DFT results

Cu₈AuNi₂ (space group No. 12)
functional: EAM (force field)
remark: without LO-TO splitting
ω_max(Γ): 261 cm-1

YAu2Al2 (space group I4/mmm), (100) surface, 4.1 Å film
functional: TM
E_vac − EF: 4.5 eV

RhPt3In (space group Cmcm), (001) surface, 5.9 Å film
functional: rev-vdW-DF2
remark: doubtful: it includes the strain energy of another functional's geometry
surface energy: 2.0 J/m^2

LaZnSi (space group P63/mmc), (11-20) surface, 4.2 Å film
functional: HSE12s
remark: doubtful: it includes the strain energy of another functional's geometry
surface energy: 1.2 J/m^2

Cd6S5Te (space group C2)
functional: Stillinger-Weber (force field)
bulk modulus B: 58 GPa

ZnMg₅ (space group No. 123)
functional: HSE06
theoretical E_gap: 0.0 eV

β-TeI (space group C2/m), neutral Te vacancy (5-fold site), 24-atom cell, I-rich
functional: PBEsol+D3
remark: doubtful: it includes the strain energy of another functional's geometry
defect formation energy: 0.8 eV

Au₃Lu (space group No. 59)
functional: r2SCAN+rVV10
E_form: -0.7 eV/atom

BiSeBr (space group No. 186), isolated sheet, 2-layer stack
functional: HSE12
theoretical direct band gap: 2.301 eV
measured: BiSeBr (Pnma): smallest direct gap = 1.54 eV (film, room-temperature photoluminescence peak)

ZnMo₂Ti₃, thin (101)-oriented layer, around 9 Å thick, {310} surface in the parent cubic setting, substitutional V on the outermost Ti sites
functional: r²SCAN
DOS within ~0.2 eV of EF: 1.015 states/eV per atom

(100)-oriented Zn₃SSeTe surface (space group No. 44), 4.0 Å thick film
functional: HSE06@PBE
theoretical E_gap: 2.8 eV

(101̄0)-oriented SnNiSc surface (space group No. 189), 6.2 Å thick film
functional: r²SCAN
average nearest-neighbour interatomic distance: 2.619 Å
film thickness t from the outermost nuclear positions: 4.708 Å
minimum interatomic distance: 2.535 Å

AlTi₆As₂ (space group No. 189), cadmium incorporated on the aluminum sublattice, with 25% cadmium
functional: r²SCAN
DOS within ~0.4 eV of EF: 0.650 states/eV per atom

matlockite-type CaHCl, oxygen incorporated on the chlorine sublattice, substituted fraction x = 1/16
functional: r2SCAN+D3(BJ)-ATM
energy of substitution: 2.1 eV

(112̄0)-oriented Ni₂PdCo₃ surface (space group No. 187), 6.3 Å thick film
functional: vdW-DF2
DOS within ~0.2 eV of EF: 1.315 states/eV per atom
near-EF spin polarization: -74.86 %
maximum local spin moment: 1.919 μB

AlW, thin (001)-oriented layer, ca. 11 Å thick, outermost aluminum exchanged for nickel
functional: LDA
remark: doubtful
DOS within ~0.2 eV of EF: 0.747 states/eV per atom

MoMgO₄ (space group No. 63), neutral native oxygen interstitial, 36-atom host supercell, chemical potentials taken from the elemental phases
functional: PBEsol
defect formation energy: 1.3 eV

Ni2In2Bi (space group P3m1), Ag substituting for Bi, 1 in 6
functional: HSE06
DOS within ~0.4 eV of EF: 0.334 states/eV per atom

RbSrSb (space group P4/nmm), (101) surface, 9.3 Å film
functional: HSE06
EA: 1.6 eV

MoTiGe₄ (space group No. 12), zirconium incorporated on the titanium sublattice, substituted fraction x = 1/6
functional: GAM
DOS within ~0.4 eV of EF: 0.370 states/eV per atom

NaCd4As3 (space group R-3m)
functional: PBEsol
DOS within ~0.2 eV of EF: 0.042 states/eV per atom

Ga2Al2P3Sb (space group C2)
functional: r²SCAN
lattice parameter a: 12.57 Å
b: 5.635 Å
unit-cell parameter c: 5.633 Å

(112̄0)-oriented CuYSe₂ surface (space group No. 156), 8.1 Å thick film
functional: N12-SX
E_vac − E_VBM: 5.2 eV

HfPtPd2 (space group Cmcm), (001) surface, 4.6 Å film
functional: LDA
DOS within ~0.2 eV of EF: 0.523 states/eV per atom